Relaxed structures from a DFT study of Cu on Zr's site in ZrSiO4 (I41/amd)

They can include metastable forms and reference structures, such as a clean host or a free molecule. Learned potentials proposed many of the starting structures, and made any amorphous part.

A periodic cell (CuO64Si16Zr15, charge -3), relaxed in r2SCAN with forces of up to 0.17 eV/Å left:
96
Lattice="6.6226 -6.6226 5.988 6.6226 6.6226 5.988 -6.6226 -6.6226 5.988" pbc="T T T"
O -1.229 -1.658 2.686
O 1.23 -1.657 2.686
Si 0 -1.657 3.742
Zr 3.322 1.664 3.743
O 3.322 -2.875 4.161
O 3.322 -0.439 4.161
O 0 -2.886 4.798
O 0 -0.429 4.798
Zr 0.001 -4.977 5.233
Si 3.323 -1.657 5.256
O -4.516 -4.976 5.657
O -2.087 -4.964 5.672
O 2.087 -4.964 5.671
O 4.517 -4.975 5.656
O 2.086 1.65 5.67
O 4.517 1.661 5.657
O 2.043 -1.658 6.265
O 4.481 -1.657 6.359
Si -3.312 -4.967 6.736
Si 3.313 -4.967 6.736
Zr -0.001 -1.654 6.745
Cu 6.625 -1.647 6.732
Si 3.312 1.653 6.735
Zr 6.624 4.967 6.729
O 0.001 -3.751 7.144
O 6.625 -3.798 7.112
O 6.623 0.489 7.112
O 0.001 -6.18 7.175
O 6.623 -6.235 7.207
O 6.623 2.922 7.208
O -3.316 -6.193 7.801
O 3.316 -6.192 7.801
O -3.305 -3.763 7.816
O 3.305 -3.764 7.816
O 3.304 0.448 7.815
O 3.316 2.878 7.8
Zr -3.303 -8.281 8.233
Zr 3.303 -8.281 8.238
Si 0.001 -4.952 8.24
Si 6.623 -4.955 8.216
Zr 3.393 -1.657 8.199
Si 6.623 1.643 8.218
O -1.225 -8.278 8.613
O 1.225 -8.278 8.612
O -1.224 -1.657 8.653
O 1.225 -1.657 8.654
O 5.291 -1.657 8.876
O 7.955 -1.656 8.877
O 5.405 -4.957 9.311
O 7.842 -4.957 9.311
O -1.239 -4.915 9.277
O 1.24 -4.915 9.277
O 5.402 1.643 9.31
O 7.843 1.644 9.311
Si 0 -8.279 9.716
Zr 3.304 -4.958 9.732
Si 0 -1.656 9.73
Si 6.622 -1.657 9.743
Zr 3.299 1.646 9.729
Zr 9.945 1.645 9.728
O 3.301 -9.499 10.149
O 3.301 -7.06 10.149
O 3.259 -2.894 10.182
O 9.986 -2.895 10.182
O 3.26 -0.418 10.182
O 9.986 -0.419 10.182
O 0 -9.611 10.582
O 0.001 -6.947 10.583
O 0 -2.88 10.807
O 6.623 -2.882 10.847
O 0 -0.433 10.807
O 6.623 -0.432 10.847
Si 3.3 -8.28 11.243
Zr 6.621 -4.961 11.226
Si 3.297 -1.657 11.221
Si 9.949 -1.657 11.22
Zr 0.001 -11.508 11.259
Zr 0 -5.048 11.257
O 2.105 -4.961 11.645
O 4.536 -4.972 11.659
O 2.143 -8.28 12.347
O 4.579 -8.281 12.251
O 2.094 -1.656 12.315
O 4.525 -1.656 12.284
O 8.721 -1.657 12.284
O 11.151 -1.657 12.316
Si 3.311 -4.969 12.723
Zr 6.621 -1.658 12.724
O 6.624 -6.185 13.132
O 6.623 -3.754 13.165
O 3.317 -6.174 13.803
O 3.307 -3.744 13.788
Zr 3.231 -8.278 14.186
Si 6.623 -4.983 14.228
O 5.384 -5.021 15.266
O 7.861 -5.02 15.266

A periodic cell (CuO64Si16Zr15, charge -1, atomic moments summing to 1.9 μB), relaxed in r2SCAN with forces of up to 0.12 eV/Å left:
96
Lattice="6.6226 -6.6226 5.988 6.6226 6.6226 5.988 -6.6226 -6.6226 5.988" pbc="T T T"
O -1.22 -1.655 2.684
O 1.22 -1.655 2.685
Zr 3.314 1.661 3.744
Si 0 -1.655 3.756
O 3.343 -2.874 4.163
O 3.345 -0.44 4.166
O 0 -2.877 4.822
O 0 -0.432 4.82
Zr 0 -4.98 5.234
Si 3.373 -1.658 5.251
O -4.526 -4.965 5.667
O -2.089 -4.963 5.667
O 2.09 -4.963 5.666
O 4.527 -4.964 5.666
O 2.089 1.649 5.665
O 4.525 1.655 5.666
O 2.133 -1.657 6.303
O 4.605 -1.664 6.319
Cu 6.623 -1.677 6.367
Si -3.31 -4.965 6.74
Si 3.311 -4.965 6.739
Si 3.309 1.651 6.739
Zr 0 -1.653 6.751
Zr 6.624 4.966 6.755
O 6.624 -3.707 7.1
O 6.623 0.408 7.105
O 0.001 -6.186 7.165
O 6.623 -6.161 7.178
O 0.001 -3.75 7.168
O 6.623 2.859 7.181
O -3.315 -6.191 7.806
O 3.315 -6.191 7.805
O -3.301 -3.756 7.819
O 3.301 -3.756 7.819
O 3.305 0.441 7.817
O 3.312 2.876 7.806
Zr -3.319 -8.281 8.231
Zr 3.319 -8.28 8.236
Si 0.001 -4.969 8.24
Si 6.623 -4.889 8.211
Zr 3.386 -1.658 8.239
Si 6.623 1.586 8.214
O -1.224 -8.275 8.618
O 1.225 -8.275 8.617
O -1.221 -1.656 8.653
O 1.221 -1.656 8.653
O 5.312 -1.658 8.824
O 7.935 -1.658 8.826
O -1.218 -4.98 9.312
O 1.219 -4.979 9.312
O 5.407 -4.928 9.298
O 7.84 -4.928 9.299
O 5.405 1.623 9.301
O 7.84 1.623 9.302
Si 0.001 -8.275 9.664
Zr 3.312 -4.961 9.734
Si 0 -1.659 9.727
Si 6.623 -1.656 9.724
Zr 3.31 1.649 9.733
Zr 9.935 1.648 9.731
O 3.28 -9.498 10.152
O 3.278 -7.061 10.155
O 3.253 -2.889 10.178
O 9.994 -2.889 10.178
O 3.255 -0.424 10.179
O 9.992 -0.424 10.179
O 0 -9.506 10.722
O 0.001 -7.059 10.735
O -0.001 -2.874 10.814
O 6.623 -2.875 10.832
O 0 -0.443 10.816
O 6.623 -0.436 10.83
Si 3.25 -8.28 11.238
Zr 6.621 -4.954 11.222
Si 3.289 -1.657 11.228
Si 9.957 -1.657 11.227
Zr 0.001 -11.595 11.256
Zr 0 -4.971 11.263
O 2.098 -4.968 11.654
O 4.533 -4.974 11.654
O 2.018 -8.286 12.307
O 4.489 -8.279 12.291
O 2.081 -1.656 12.319
O 4.517 -1.657 12.289
O 8.73 -1.657 12.289
O 11.163 -1.656 12.32
Si 3.313 -4.971 12.727
Zr 6.622 -1.657 12.684
O 6.623 -6.184 13.153
O 6.623 -3.747 13.158
O 3.317 -6.182 13.805
O 3.31 -3.746 13.794
Zr 3.238 -8.279 14.226
Si 6.623 -4.968 14.227
O 5.405 -4.963 15.301
O 7.84 -4.963 15.3

A periodic cell (CuO64Si16Zr15, charge +1, atomic moments summing to 1.9 μB), relaxed in r2SCAN with forces of up to 0.27 eV/Å left:
96
Lattice="6.6226 -6.6226 5.988 6.6226 6.6226 5.988 -6.6226 -6.6226 5.988" pbc="T T T"
O -1.201 -1.683 2.662
O 1.239 -1.658 2.699
Si -0.001 -1.664 3.746
Zr 3.304 1.636 3.76
O 3.379 -2.862 4.173
O 3.338 -0.438 4.194
O -0.035 -2.866 4.845
O -0.044 -0.456 4.831
Zr -0.01 -4.968 5.236
Si 3.391 -1.659 5.269
O 4.518 -4.969 5.651
O -4.538 -4.944 5.672
O -2.1 -4.944 5.677
O 2.079 -4.909 5.656
O 2.095 1.65 5.673
O 4.54 1.637 5.66
O 2.119 -1.673 6.305
O 4.584 -1.628 6.374
Si -3.323 -4.942 6.749
Si 3.305 -4.943 6.724
Zr 0.052 -1.665 6.718
Si 3.323 1.645 6.74
Zr 6.661 4.98 6.76
O 0.043 -6.179 7.147
Cu 6.449 -1.681 7.133
O 6.555 0.379 7.125
O 6.623 -6.145 7.181
O -0.052 -3.738 7.188
O 6.62 -3.673 7.153
O 6.632 2.836 7.16
O -3.309 -6.171 7.821
O 3.302 -6.173 7.776
O -3.346 -3.726 7.838
O 3.319 -3.731 7.811
O 3.309 0.431 7.818
O 3.346 2.87 7.803
Zr 3.349 -8.274 8.181
Si 0.008 -4.979 8.24
Si 6.625 -4.902 8.233
Zr 3.305 -1.641 8.237
Si 6.601 1.594 8.224
Zr -3.283 -8.266 8.26
O 1.258 -8.396 8.565
O -1.184 -1.655 8.642
O 1.233 -1.667 8.646
O 7.859 -1.664 8.618
O -1.168 -8.122 8.71
O 5.401 -1.672 8.778
O 7.84 -4.952 9.32
O 1.23 -4.939 9.307
O 5.41 -4.915 9.316
O 5.391 1.63 9.316
O 7.825 1.629 9.299
O -1.184 -5.069 9.35
Si 0.084 -8.45 9.669
Zr 3.325 -4.928 9.712
Si 0.032 -1.663 9.737
Zr 3.287 1.66 9.735
Zr 9.929 1.675 9.729
Si 6.697 -1.664 9.77
O 3.189 -9.475 10.136
O 3.334 -7.018 10.053
O 3.325 -2.855 10.167
O 9.991 -2.876 10.181
O 3.324 -0.429 10.17
O 9.951 -0.439 10.177
O -0.095 -9.675 10.616
O 0.587 -7.202 10.759
O 0.015 -2.887 10.809
O 6.697 -2.881 10.828
O 0.027 -0.464 10.824
O 6.688 -0.437 10.814
Si 3.109 -8.197 11.104
Zr -0.016 -11.593 11.225
Zr 6.616 -4.978 11.238
Si 3.336 -1.643 11.249
Zr 0.018 -4.934 11.254
Si 9.977 -1.654 11.25
O 1.486 -7.897 11.734
O 2.097 -4.957 11.651
O 4.528 -4.987 11.659
O 2.119 -1.652 12.325
O 8.748 -1.658 12.289
O 4.562 -1.648 12.318
O 11.198 -1.649 12.304
O 4.099 -8.266 12.355
Si 3.309 -4.973 12.735
Zr 6.656 -1.659 12.724
O 6.619 -6.222 13.124
O 6.577 -3.768 13.172
O 3.236 -6.199 13.805
O 3.335 -3.745 13.806
Si 6.604 -5.015 14.221
Zr 3.383 -8.265 14.341
O 5.37 -5.101 15.265
O 7.84 -5.04 15.271

A periodic cell (CuO64Si16Zr15, charge +1, atomic moments summing to 3.7 μB), relaxed in r2SCAN with forces of up to 0.15 eV/Å left:
96
Lattice="6.6226 -6.6226 5.988 6.6226 6.6226 5.988 -6.6226 -6.6226 5.988" pbc="T T T"
O -1.219 -1.659 2.673
O 1.219 -1.659 2.674
Si 0 -1.66 3.745
Zr 3.309 1.656 3.752
O 3.349 -2.877 4.181
O 3.349 -0.442 4.181
O 0 -2.881 4.814
O 0 -0.439 4.814
Zr 0 -4.966 5.243
Si 3.377 -1.66 5.264
O -4.529 -4.981 5.669
O -2.087 -4.971 5.671
O 2.088 -4.97 5.67
O 4.53 -4.98 5.668
O 2.087 1.652 5.67
O 4.53 1.661 5.668
O 2.118 -1.661 6.306
O 4.582 -1.66 6.362
Si -3.31 -4.975 6.74
Si 3.311 -4.974 6.74
Zr -0.001 -1.657 6.732
Si 3.31 1.655 6.739
Zr 6.623 4.963 6.743
O 6.624 -3.67 7.144
Cu 6.625 -1.66 7.128
O 6.624 0.35 7.144
O 0.001 -6.187 7.185
O 6.623 -6.142 7.172
O 0 -3.745 7.158
O 6.623 2.822 7.173
O -3.312 -6.191 7.818
O 3.312 -6.19 7.818
O -3.307 -3.753 7.81
O 3.307 -3.753 7.81
O 3.306 0.434 7.809
O 3.313 2.872 7.817
Zr -3.316 -8.283 8.233
Zr 3.317 -8.282 8.237
Si 0.001 -4.956 8.24
Si 6.623 -4.901 8.227
Zr 3.301 -1.659 8.22
Si 6.623 1.58 8.228
O -1.225 -8.283 8.634
O 1.226 -8.282 8.634
O -1.217 -1.659 8.653
O 1.217 -1.659 8.653
O 5.399 -1.66 8.734
O 7.848 -1.66 8.736
O -1.224 -4.938 9.306
O 1.225 -4.936 9.306
O 5.405 -4.931 9.306
O 7.841 -4.931 9.307
O 5.404 1.61 9.306
O 7.842 1.611 9.307
Si 0 -8.282 9.703
Zr 3.316 -4.966 9.742
Si 0 -1.659 9.732
Zr 3.313 1.649 9.74
Zr 9.932 1.648 9.737
Si 6.622 -1.66 9.8
O 3.273 -9.501 10.17
O 3.274 -7.063 10.17
O 3.312 -2.877 10.154
O 9.934 -2.877 10.155
O 3.313 -0.441 10.155
O 9.934 -0.441 10.156
O -0.001 -9.578 10.64
O -0.002 -6.983 10.636
O -0.001 -2.875 10.814
O 6.622 -2.885 10.844
O 0 -0.444 10.814
O 6.623 -0.435 10.845
Zr 0.001 -11.589 11.243
Zr 0 -4.972 11.243
Zr 6.62 -4.976 11.235
Si 3.308 -1.659 11.229
Si 9.939 -1.659 11.229
Si 3.245 -8.282 11.251
O 2.093 -4.962 11.657
O 4.535 -4.97 11.659
O 2.039 -8.283 12.349
O 4.503 -8.283 12.294
O 2.086 -1.659 12.301
O 4.527 -1.659 12.299
O 8.719 -1.659 12.3
O 11.159 -1.659 12.302
Si 3.312 -4.967 12.728
Zr 6.622 -1.66 12.738
O 6.622 -6.196 13.147
O 6.624 -3.754 13.174
O 3.316 -6.189 13.797
O 3.309 -3.75 13.805
Zr 3.323 -8.281 14.209
Si 6.623 -4.985 14.228
O 5.4 -5.003 15.296
O 7.846 -5.004 15.295

A periodic cell (CuO64Si16Zr15, charge -2, atomic moments summing to 1 μB), relaxed in r2SCAN with forces of up to 0.14 eV/Å left:
96
Lattice="6.6226 -6.6226 5.988 6.6226 6.6226 5.988 -6.6226 -6.6226 5.988" pbc="T T T"
O -1.225 -1.655 2.684
O 1.226 -1.655 2.686
Si 0 -1.653 3.747
Zr 3.318 1.664 3.743
O 3.356 -2.87 4.173
O 3.355 -0.437 4.175
O 0 -2.875 4.814
O 0 -0.429 4.81
Zr 0.001 -4.977 5.23
Si 3.387 -1.654 5.267
O -4.522 -4.969 5.66
O -2.09 -4.96 5.669
O 2.091 -4.96 5.669
O 4.524 -4.969 5.66
O 2.09 1.652 5.668
O 4.523 1.662 5.661
O 2.121 -1.654 6.295
O 4.591 -1.657 6.355
Cu 6.623 -1.66 6.61
Si -3.313 -4.964 6.738
Si 3.315 -4.963 6.737
Zr 0 -1.65 6.739
Si 3.314 1.655 6.737
Zr 6.624 4.969 6.736
O 0.001 -3.741 7.149
O 6.624 -3.723 7.107
O 6.623 0.422 7.114
O 0.001 -6.172 7.166
O 6.624 -6.179 7.184
O 6.623 2.874 7.183
O -3.317 -6.188 7.807
O 3.317 -6.187 7.806
O -3.309 -3.754 7.815
O 3.31 -3.754 7.815
O 3.315 0.445 7.814
O 3.313 2.879 7.806
Zr -3.3 -8.278 8.237
Zr 3.302 -8.277 8.242
Si 0.001 -4.95 8.235
Si 6.624 -4.907 8.206
Zr 3.383 -1.654 8.227
Si 6.623 1.605 8.21
O -1.222 -8.268 8.607
O 1.223 -8.268 8.607
O -1.219 -1.652 8.648
O 1.22 -1.652 8.647
O 5.313 -1.658 8.841
O 7.933 -1.658 8.842
O -1.23 -4.929 9.286
O 1.232 -4.929 9.286
O 5.407 -4.932 9.301
O 7.841 -4.932 9.302
O 5.405 1.634 9.303
O 7.841 1.635 9.304
Si 0.001 -8.277 9.697
Zr 3.308 -4.959 9.735
Si 0.001 -1.655 9.729
Si 6.623 -1.654 9.745
Zr 3.304 1.652 9.731
Zr 9.941 1.651 9.731
O 3.268 -9.494 10.162
O 3.269 -7.058 10.163
O 3.258 -2.885 10.176
O 9.988 -2.886 10.176
O 3.262 -0.422 10.177
O 9.985 -0.422 10.177
O 0.001 -9.582 10.614
O 0.001 -6.99 10.644
O 0 -2.876 10.807
O 6.623 -2.875 10.846
O 0 -0.436 10.812
O 6.623 -0.43 10.842
Zr 0.001 -11.533 11.238
Zr 0 -5.022 11.241
Zr 6.621 -4.951 11.222
Si 3.293 -1.654 11.226
Si 9.954 -1.654 11.226
Si 3.237 -8.277 11.254
O 2.099 -4.96 11.649
O 4.534 -4.97 11.657
O 2.034 -8.28 12.342
O 4.502 -8.277 12.284
O 2.089 -1.654 12.318
O 4.521 -1.653 12.286
O 8.727 -1.654 12.287
O 11.157 -1.653 12.319
Si 3.309 -4.966 12.725
Zr 6.622 -1.653 12.716
O 6.623 -6.186 13.131
O 6.624 -3.754 13.163
O 3.307 -6.177 13.801
O 3.31 -3.743 13.795
Zr 3.242 -8.275 14.215
Si 6.623 -4.982 14.224
O 5.391 -5.015 15.273
O 7.856 -5.015 15.273

A periodic cell (CuO64Si16Zr15, atomic moments summing to 2.8 μB), relaxed in r2SCAN with forces of up to 0.29 eV/Å left:
96
Lattice="6.6226 -6.6226 5.988 6.6226 6.6226 5.988 -6.6226 -6.6226 5.988" pbc="T T T"
O -1.221 -1.657 2.68
O 1.221 -1.657 2.681
Si 0 -1.658 3.75
Zr 3.313 1.651 3.741
O 3.351 -2.873 4.168
O 3.351 -0.441 4.172
O 0 -2.876 4.822
O 0 -0.438 4.819
Zr 0 -4.964 5.239
Si 3.378 -1.659 5.253
O -4.526 -4.97 5.667
O -2.09 -4.965 5.666
O 2.09 -4.965 5.665
O 4.527 -4.969 5.666
O 2.089 1.652 5.662
O 4.527 1.659 5.668
O 2.136 -1.657 6.305
O 4.608 -1.66 6.333
Cu 6.623 -1.68 6.354
Si -3.31 -4.967 6.739
Si 3.311 -4.967 6.739
Zr 0 -1.655 6.74
Si 3.307 1.654 6.739
Zr 6.624 4.968 6.755
O 6.624 -3.7 7.105
O 6.623 0.394 7.118
O 0.001 -6.182 7.169
O 6.623 -6.16 7.176
O 0.001 -3.744 7.168
O 6.623 2.851 7.176
O -3.314 -6.191 7.809
O 3.314 -6.191 7.808
O -3.302 -3.753 7.816
O 3.302 -3.753 7.816
O 3.303 0.438 7.813
O 3.31 2.877 7.808
Zr -3.322 -8.282 8.23
Zr 3.323 -8.281 8.235
Si 0.001 -4.963 8.241
Si 6.623 -4.892 8.211
Zr 3.329 -1.656 8.224
Si 6.623 1.592 8.219
O -1.225 -8.273 8.621
O 1.226 -8.273 8.62
O -1.216 -1.658 8.653
O 1.217 -1.658 8.653
O 5.324 -1.664 8.828
O 7.923 -1.664 8.829
O -1.218 -4.972 9.314
O 1.219 -4.972 9.314
O 5.407 -4.924 9.299
O 7.839 -4.924 9.3
O 5.403 1.617 9.301
O 7.842 1.618 9.302
Si 0.001 -8.273 9.665
Zr 3.313 -4.971 9.73
Si 0 -1.658 9.733
Zr 3.307 1.655 9.734
Zr 9.938 1.654 9.732
Si 6.623 -1.652 9.757
O 3.272 -9.496 10.157
O 3.272 -7.062 10.16
O 3.278 -2.88 10.165
O 9.968 -2.88 10.165
O 3.272 -0.432 10.164
O 9.975 -0.431 10.164
O 0 -9.509 10.717
O 0.001 -7.055 10.735
O 0 -2.874 10.815
O 6.623 -2.88 10.832
O 0 -0.444 10.817
O 6.623 -0.43 10.837
Si 3.245 -8.281 11.24
Zr 6.621 -4.978 11.228
Si 3.295 -1.653 11.229
Si 9.952 -1.653 11.229
Zr 0.001 -11.604 11.255
Zr 0 -4.961 11.255
O 2.096 -4.964 11.656
O 4.533 -4.97 11.651
O 2.015 -8.282 12.321
O 4.487 -8.28 12.293
O 2.084 -1.658 12.311
O 4.526 -1.656 12.284
O 8.721 -1.657 12.285
O 11.161 -1.658 12.313
Si 3.315 -4.968 12.728
Zr 6.622 -1.652 12.708
O 6.623 -6.19 13.154
O 6.623 -3.749 13.155
O 3.319 -6.185 13.8
O 3.312 -3.746 13.797
Zr 3.295 -8.278 14.212
Si 6.623 -4.97 14.226
O 5.406 -4.964 15.301
O 7.839 -4.964 15.3

A periodic cell (CuO168Si42Zr41, charge -1, atomic moments summing to 1.9 μB), relaxed in r2SCAN:
252
Lattice="-13.2452 0 5.988 -6.6226 -13.2452 0 3.3113 3.3113 14.9701" pbc="T T T"
O -4.614 -8.281 0.328
Si -3.309 -4.966 0.75
O -6.624 -10.327 1.105
O -6.623 -12.772 1.188
O -9.936 -12.812 1.819
O -3.308 -6.179 1.827
O -3.309 -3.742 1.819
Si -6.624 -11.5 2.224
Si -6.624 -5.051 2.223
Zr -3.312 -1.654 2.248
O -5.404 -1.662 2.669
O -1.218 -1.644 2.67
O -7.933 -8.281 2.839
O -5.32 -8.28 2.838
O -12.029 -11.6 3.322
O -7.84 -11.542 3.313
O -5.408 -11.541 3.313
O -7.84 -5.011 3.312
O -5.408 -5.01 3.311
Zr -9.93 -11.576 3.741
Si -6.627 -8.278 3.748
Zr -9.929 -4.983 3.743
Zr -3.317 -4.978 3.737
Si -6.624 -1.665 3.743
O -9.995 -9.513 4.198
O -9.994 -7.046 4.198
O -3.266 -7.043 4.196
O -9.934 -2.879 4.167
O -3.311 -2.875 4.166
O -3.31 -0.434 4.166
O -13.253 -9.497 4.816
O -13.252 -7.058 4.816
O -6.623 -2.885 4.811
O -6.626 -0.443 4.814
O 0.002 -0.423 4.813
O -6.629 -9.493 4.86
O -6.629 -7.063 4.856
Zr -13.245 -11.588 5.239
Zr -6.625 -11.563 5.236
Si -9.971 -8.279 5.25
Zr -13.244 -4.964 5.241
Zr -6.625 -4.991 5.23
Si -9.935 -1.659 5.239
Si -3.31 -1.655 5.236
O -17.767 -11.6 5.657
O -15.336 -11.588 5.663
O -11.16 -11.604 5.673
O -8.717 -11.594 5.667
O -11.159 -4.952 5.673
O -8.717 -4.962 5.665
O -4.529 -4.96 5.66
O -2.082 -4.952 5.666
O -15.401 -8.276 6.299
O -11.184 -8.278 6.335
O -8.746 -8.278 6.322
O -4.524 -8.279 6.319
O -11.154 -1.653 6.313
O -8.715 -1.658 6.312
O -4.529 -1.655 6.311
O -2.09 -1.654 6.31
Si -16.555 -11.588 6.738
Si -9.936 -11.592 6.738
Zr -13.295 -8.276 6.742
Zr -6.636 -8.278 6.728
Si -9.935 -4.962 6.738
Si -3.308 -4.963 6.726
Zr -6.623 -1.661 6.732
Zr -13.245 -1.634 6.745
O -13.256 -10.372 7.162
O -6.628 -10.371 7.174
O -13.253 -6.177 7.161
O -6.629 -6.185 7.167
O -13.245 -3.734 7.165
O -6.627 -3.744 7.158
O -6.625 0.433 7.162
O -0.001 0.434 7.166
O -16.553 -10.375 7.815
O -9.94 -10.375 7.814
O -9.939 -6.18 7.814
O -3.306 -6.182 7.8
O -9.932 -3.743 7.813
O -3.307 -3.744 7.801
O -9.933 0.434 7.808
O -3.31 0.434 7.813
Si -13.25 -11.591 8.234
Zr -16.651 -8.278 8.242
Zr -9.954 -8.278 8.232
Zr -3.318 -8.282 8.231
Si -13.247 -4.957 8.234
Si -6.626 -4.963 8.229
Zr -3.31 -1.652 8.233
Zr -9.932 -1.65 8.236
Si -0.003 1.652 8.238
O -14.488 -8.277 8.645
O -12.045 -8.276 8.664
O -7.855 -8.28 8.659
O -5.408 -8.278 8.658
O -7.841 -1.652 8.659
O -5.401 -1.655 8.657
O -1.217 -1.656 8.657
O -12.024 -1.644 8.658
O -14.465 -11.599 9.312
O -12.028 -11.589 9.306
O -14.462 -4.953 9.309
O -12.025 -4.962 9.307
O -7.843 -4.961 9.306
O -5.402 -4.962 9.294
O -1.222 1.65 9.312
O 1.217 1.651 9.312
Zr -16.565 -11.574 9.729
Si -13.276 -8.276 9.724
Si -6.632 -8.279 9.725
Zr -9.932 -4.966 9.731
Zr -3.301 -4.967 9.694
Si -6.62 -1.654 9.73
Si 0.003 -1.654 9.73
Si -13.244 -1.641 9.731
Zr -3.314 1.656 9.735
O -3.31 -7.058 10.149
O -3.307 -2.875 10.149
O -16.511 -9.512 10.184
O -9.944 -9.501 10.159
O -9.941 -7.057 10.158
O -9.933 -2.873 10.157
O -9.934 -0.432 10.156
O -3.313 -0.438 10.158
O -13.26 -9.495 10.804
O -6.627 -9.497 10.802
O -13.26 -7.058 10.802
O -6.629 -7.059 10.797
O -13.24 -2.865 10.801
O -6.624 -2.875 10.799
O -6.616 -0.436 10.804
O -0.001 -0.436 10.804
Zr -13.251 -11.588 11.229
Si -16.548 -8.277 11.232
Si -9.937 -8.279 11.228
Si -3.312 -8.275 11.228
Zr -13.242 -4.964 11.225
Zr -6.622 -4.968 11.221
Si -9.93 -1.651 11.228
Si -3.31 -1.66 11.23
Zr -0.003 1.657 11.232
O -4.524 -4.966 11.604
O -2.081 -4.966 11.602
O -17.778 -11.595 11.655
O -15.335 -11.602 11.661
O -11.144 -4.966 11.657
O -8.706 -4.967 11.653
O -4.534 1.648 11.657
O -2.096 1.649 11.658
O 2.091 1.663 11.659
O -15.336 -8.278 12.32
O -11.155 -8.279 12.302
O -8.715 -8.28 12.298
O -4.532 -8.272 12.299
O -11.149 -1.654 12.302
O -8.71 -1.655 12.299
O -4.53 -1.665 12.3
O -2.089 -1.663 12.299
Zr -13.249 -8.277 12.725
Zr -6.62 -8.273 12.725
Si -9.922 -4.969 12.728
Si -3.302 -4.965 12.654
Zr -6.617 -1.66 12.727
Zr -0.002 -1.661 12.727
Zr -13.242 -1.648 12.721
Si -3.315 1.646 12.732
Si -9.936 1.651 12.727
O -6.627 -10.37 13.149
O -13.226 -6.184 13.145
O -6.579 -6.183 13.139
O -6.578 -3.751 13.141
O -13.223 -3.743 13.145
O -6.625 0.436 13.15
O 0.002 0.437 13.149
O -13.245 -10.37 13.152
O -3.306 -6.192 13.717
O -3.305 -3.744 13.721
O -16.559 -10.376 13.802
O -9.936 -10.377 13.801
O -9.913 -6.189 13.799
O -9.912 -3.748 13.799
O -9.935 0.433 13.802
O -3.314 0.429 13.809
Zr -9.932 -8.284 14.223
Si -13.215 -4.964 14.218
Si -6.539 -4.968 14.226
Zr -9.93 -1.658 14.223
Si -6.624 1.654 14.223
Si -0.001 1.656 14.223
Zr -3.312 -8.268 14.252
Zr -3.311 -1.669 14.255
O -14.465 -8.278 14.649
O -12.024 -8.282 14.647
O -7.844 -8.276 14.645
O -5.413 -8.288 14.64
O -12.022 -1.652 14.646
O -7.843 -1.66 14.647
O -5.413 -1.644 14.641
O -1.209 -1.643 14.64
O -14.443 -4.964 15.278
O -11.995 -4.967 15.291
O -7.777 -4.968 15.281
O -5.317 -4.97 15.302
Cu -3.311 -4.977 15.336
O -7.844 1.655 15.295
O -5.405 1.652 15.296
O -1.221 1.653 15.294
O 1.219 1.661 15.295
Si -13.244 -8.281 15.718
Si -6.625 -8.277 15.721
Zr -9.879 -4.97 15.724
Si -6.623 -1.658 15.723
Zr -3.313 1.635 15.726
Zr -9.937 1.656 15.723
O -16.558 -9.497 16.146
O -9.935 -9.507 16.144
O -9.927 -7.066 16.142
O -9.926 -2.873 16.143
O -3.312 -2.912 16.076
O -9.934 -0.435 16.148
O -3.313 -0.467 16.159
O -13.247 -9.5 16.791
O -13.237 -7.059 16.787
O -6.629 -7.065 16.798
O -13.236 -2.876 16.786
O -6.626 -2.871 16.798
O -6.627 -0.434 16.791
Si -9.933 -8.286 17.216
Zr -13.22 -4.968 17.206
Zr -6.534 -4.968 17.229
Si -9.932 -1.656 17.219
Zr -6.624 1.651 17.219
O -11.141 -4.968 17.638
O -8.703 -4.968 17.631
O -4.531 1.648 17.639
O -8.717 1.662 17.646
O -15.337 -8.273 18.287
O -11.156 -8.279 18.286
O -11.156 -1.658 18.287
O -8.717 -1.648 18.294
Zr -13.248 -8.275 18.715
Si -9.917 -4.967 18.709
Si -9.936 1.663 18.721
O -13.281 -6.183 19.127
O -13.282 -3.751 19.127
O -6.621 2.872 19.136
O -9.938 0.443 19.791
O -9.934 2.882 19.798
Si -13.324 -4.967 20.212
O -12.023 -1.657 20.634
